Calculated properties

TiHfNi₂O₆ in R3, (0001) plane strained biaxially by -0.8% | LDA+U | largest local magnetic moment (spin contribution) 1.694 Bohr magnetons
Sn₂Mn₄K in I4/mcm | DFT (PBE) | largest local magnetic moment (spin contribution) 2.250 Bohr magnetons
NaY2FeO6 in R-3 | DFT-LDA | largest local magnetic moment (spin contribution) 2.486 Bohr magnetons
Ni₄CaO₇ in C2/c | r2SCAN meta-GGA | largest local magnetic moment (spin contribution) 1.750 Bohr magnetons
HfTi2RuO8 in Pm | r2SCAN meta-GGA | largest local magnetic moment (spin contribution) 1.105 Bohr magnetons
manganese monotelluride (MnTe) in P6₃/mmc, (0001) plane strained biaxially by +2% | r2SCAN meta-GGA | largest local magnetic moment (spin contribution) 4.138 Bohr magnetons; vs observed: MnTe (P63/mmc): ordered moment = 4.62 μB (for Mn, at 2 K, by neutron diffraction, on a single crystal)
rutile-type nickelous fluoride, (001) plane strained biaxially by +1.6% | PBE+U | largest local magnetic moment (spin contribution) 1.770 Bohr magnetons; vs observed: unstrained NiF2 (rutile, P42/mnm): ordered moment = 1.99 μB (powder, for Ni, neutron diffraction)
NbCrPbSrO₆ in F-43m | r2SCAN meta-GGA | largest local magnetic moment (spin contribution) 2.765 Bohr magnetons